DFT results

According to DFT (r2SCAN), Th13Co8Au6Pb13 in R3 has a ρ of 12.05 g/cm³, an energy relative to the most stable decomposition products of 22 meV per atom and a cohesive energy per atom of 4.74 eV atom⁻¹.
At the DFT (r2SCAN) level, scandium cobalt carbide (Sc2CoC3) in No. 38 shows a magnetization M of 0.00 μ_B/atom.
According to DFT (PBE), Li3Ga3Se4S2 in No. 5 has a magnetization M of 0.00 μ_B/atom.
At the DFT (r2SCAN) level, strontium calcium iron oxide (SrCaFe2O5) in No. 26 shows a maximum altermagnetic spin splitting of 0.01 eV, an average altermagnetic spin splitting of 0.003 eV and an energy of the lowest non-altermagnetic order relative to the lowest altermagnetic order of 60.1 meV per magnetic atom.
In experiments on AgAlTe2 (I-42d), the volume is 29.31 Å³/atom (diffraction). According to r²SCAN+rVV10, AgAlTe2 in P41212 has a cell volume per atom of 31.7 Å3/atom.
According to hybrid DFT (HSE06), ZnGaSbTe in No. 31 has a calculated smallest direct band-gap energy Eg,dir of 1.49 eV.
At the PBE force theorem level, cesium cobalt iron oxide (CsCoFeO4) in No. 149 (transition: Néel) shows a Curie-Weiss temperature ΘCW from force-theorem exchange parameters of -1915 K, a spin-wave bandwidth (magnetic force theorem) of 527 meV and a magnon velocity from the magnetic force theorem of 144.6 km/s.
At the DFT (r2SCAN) level, rubidium sodium hydride (RbNa2H3) in No. 71 shows a magnetization M of 0.00 μ_B/atom.